DFT results

| Formula | Symmetry | System | Method | Remark | Top optical phonon [cm⁻¹] | observed |
|---|---|---|---|---|---|---|
| AgIrS2 (silver iridium sulfide) | R3m, No. 160 | - | PET-OMat-S (machine-learned potential) | without LO-TO splitting | 353 | - |
| intermetallic RhTi3 | Pm-3m, No. 221 | - | PET-OMat-S (machine-learned potential) | without LO-TO splitting | 292 | - |
| Nb2Se3Te | P-6m2, No. 187 | - | rVV10 | without LO-TO splitting | 272 | - |
| CuBOSe | Cc, No. 9 | under 1.5 GPa pressure | PBEsol | without LO-TO splitting | 1140 | - |
| orthorhombic lanthanum orthotantalate | - | +3% (100) biaxial strain, out-of-plane dimension fixed | PET-MAD-S 1.6 (machine-learned potential) | without LO-TO splitting | 785 | unstrained LaTaO4 (P21/c): highest zone-centre phonon 832 cm⁻¹ (polycrystal, 97.5% dense, infrared reflectivity fit) |
| ZnHgTe2 (zinc mercury telluride) | P3m1, No. 156 | - | PBEsol | without LO-TO splitting | 181 | - |
| Cu2InGaSe4 (copper indium gallium selenide) | I-42m, No. 121 | - | SevenNet-l3i5 (machine-learned potential) | without LO-TO splitting | 230 | - |
| MgScNO | P4/mmm | at 5 GPa | r2SCAN | without LO-TO splitting | 573 | - |
| ScYN2 (scandium yttrium nitride) | Pmmm, No. 47 | - | PBEsol | without LO-TO splitting | 600 | - |
| WMoSi2C4 | P3m1, No. 156 | - | PBEsol | without LO-TO splitting | 816 | - |
| CsK3Cl4 (cesium potassium chloride) | Cmmm, No. 65 | +4.5% (010) biaxial strain, out-of-plane dimension fixed | PBEsol | without LO-TO splitting | 150 | - |
| NiAs-type SnIr | - | under 3 GPa pressure | optB86b-vdW | without LO-TO splitting | 180 | - |
| Mg6Bi2N (magnesium bismuth nitride) | Fm-3m, No. 225 | - | WC | without LO-TO splitting | 395 | - |
| 2H-tantalum(IV) sulfide | P63/mmc, No. 194 | +3% strain along the [1-100] axis, no transverse cell relaxation | rev-vdW-DF2 | without LO-TO splitting | 391 | unstrained TaS2 (2H, P63/mmc): highest zone-centre phonon 404 cm⁻¹ (single crystal, 300 K, Raman spectroscopy) |
| Ni3Sb (nickel antimonide) | Pm-3m, No. 221 | - | PBEsol | without LO-TO splitting | 254 | - |
| intermetallic NbRu4Mo | P-6m2, No. 187 | - | PET-OMat-S (machine-learned potential) | without LO-TO splitting | 243 | - |
| HgPbSSe | P63mc, No. 186 | under 1 GPa pressure | LDA | without LO-TO splitting | 220 | - |
| HgAg2GeS4 | I-42m, No. 121 | -3% isotropic strain within the (001) plane | HSE06 | without LO-TO splitting | 398 | - |
| rock-salt SnP | Fm-3m | - | LDA | without LO-TO splitting | 138 | - |
| intermetallic HfZr2Rh6Ga3 | Immm, No. 71 | - | r2SCAN | without LO-TO splitting | 225 | - |
| ScInN2 (scandium indium nitride) | R3m, No. 160 | - | MACE-MPA-0 (machine-learned potential) | without LO-TO splitting | 612 | - |
| Ba2ZnH6 (barium zinc hydride) | P-3m1, No. 164 | - | r2SCAN | without LO-TO splitting | 1226 | - |
| NaGaO2 | I-42d | -2% biaxial strain in the (100) plane | r2SCAN | without LO-TO splitting | 745 | - |
| intermetallic Y4AgAl3 | Pmmm, No. 47 | - | HSE06 | without LO-TO splitting | 271 | - |